α-tungsten silicide by PET-OMAD-S (machine-learned potential) (remark: without LO-TO splitting) => highest zone-center phonon frequency 425 cm-1; vs expt.: WSi2 (I4/mmm): highest zone-centre phonon = 450 cm⁻¹ (film, Raman scattering)
SnC7 in Cm by PET-OMat-S (machine-learned potential) (remark: without LO-TO splitting) => highest zone-center phonon frequency 1423 cm-1